Computed values

- La3Ni6Sb5 (space group Pmmn): DFT (r2SCAN) enthalpy of formation -0.71 eV per atom
- orthorhombic In₃BrCl₅ (space group Cmmm): r²SCAN+rVV10 enthalpy of formation -1.18 eV per atom
- orthorhombic MgAg₂F₄ (space group Cmmm): DFT (r2SCAN) enthalpy of formation -2.27 eV per atom
- orthorhombic Mg₄La₃Ge₄ (space group Immm): DFT (r2SCAN) enthalpy of formation -0.65 eV per atom
- monoclinic Ru₂Mg₃Y₂ (space group C2/m): DFT (r2SCAN) enthalpy of formation -0.20 eV per atom
- CaYPdGa (space group Amm2): DFT (r2SCAN) enthalpy of formation -0.67 eV per atom
- orthorhombic Co₅Mn (space group Cmmm): DFT (r2SCAN) enthalpy of formation 0.00 eV per atom
- triclinic C₁₀H₉N₃O₄ (space group P-1): r²SCAN+rVV10 enthalpy of formation -0.13 eV per atom
- monoclinic CuPd₈Mo₂ (space group C2/m): DFT (r2SCAN) enthalpy of formation -0.06 eV per atom
- Y6Se5S (space group C2/m): DFT (r2SCAN) enthalpy of formation -2.06 eV per atom
- tetragonal Ga₃Ho₅ (space group P4/ncc): DFT (r2SCAN) enthalpy of formation -0.60 eV per atom
- orthorhombic In₃Mg₂Sr (space group Cmcm): DFT (r2SCAN) enthalpy of formation -0.30 eV per atom
- monoclinic Mn₆OF₁₁ (space group C2): r²SCAN+U enthalpy of formation -2.83 eV per atom
- monoclinic Zr₃Hf₂CaN₆ (space group C2/m): DFT (r2SCAN) enthalpy of formation -1.87 eV per atom
- monoclinic Sr₅C₄S (space group Cm): r²SCAN+rVV10 enthalpy of formation -0.55 eV per atom
- TiCoCuIn (space group F-43m): DFT (r2SCAN) enthalpy of formation -0.18 eV per atom
- cubic NiSrGe (space group P2₁3): DFT (r2SCAN) enthalpy of formation -0.55 eV per atom
- orthorhombic PdSc (space group Cmcm): DFT (r2SCAN) enthalpy of formation -0.87 eV per atom; vs measured: PdSc (Pm-3m): formation enthalpy -179 kJ/mol
- hexagonal Sn₅Ca (space group P6/mmm): DFT (r2SCAN) enthalpy of formation -0.15 eV per atom
- monoclinic ZrRb₂Cl₂F₄ (space group C2/m): DFT (r2SCAN) enthalpy of formation -3.20 eV per atom
- HfTi4Te10 (space group P-3m1): r²SCAN+rVV10 enthalpy of formation -0.85 eV per atom
- tetragonal Al₃Ga₄ZnLa₂ (space group P-4m2): DFT (r2SCAN) enthalpy of formation -0.53 eV per atom
- tetragonal Zr₈Sb (space group I4/mmm): DFT (r2SCAN) enthalpy of formation -0.19 eV per atom
- orthorhombic KPSe₂S (space group Immm): r²SCAN+rVV10 enthalpy of formation -0.66 eV per atom
- Y2OI3 (space group C2/m): r²SCAN+rVV10 enthalpy of formation -2.23 eV per atom
- Rb2U3S6 (space group C2/m): r²SCAN+rVV10 enthalpy of formation -1.79 eV per atom
- monoclinic Mg₇Y₄Si₆ (space group C2/m): DFT (r2SCAN) enthalpy of formation -0.48 eV per atom
- K2PtCl6-type N₂H₈ReBr₆: r²SCAN+rVV10 enthalpy of formation -0.57 eV per atom
- rhombohedral Sn₂Au₁₅Sr₂ (space group R-3m): DFT (r2SCAN) enthalpy of formation -0.31 eV per atom
- monoclinic HgMg₄I₈ (space group C2/m): r²SCAN+rVV10 enthalpy of formation -1.07 eV per atom
- TbAl3 (space group R-3m): DFT (r2SCAN) enthalpy of formation -0.47 eV per atom
- trigonal InPbKBr₆ (space group P-31c): r²SCAN+rVV10 enthalpy of formation -1.22 eV per atom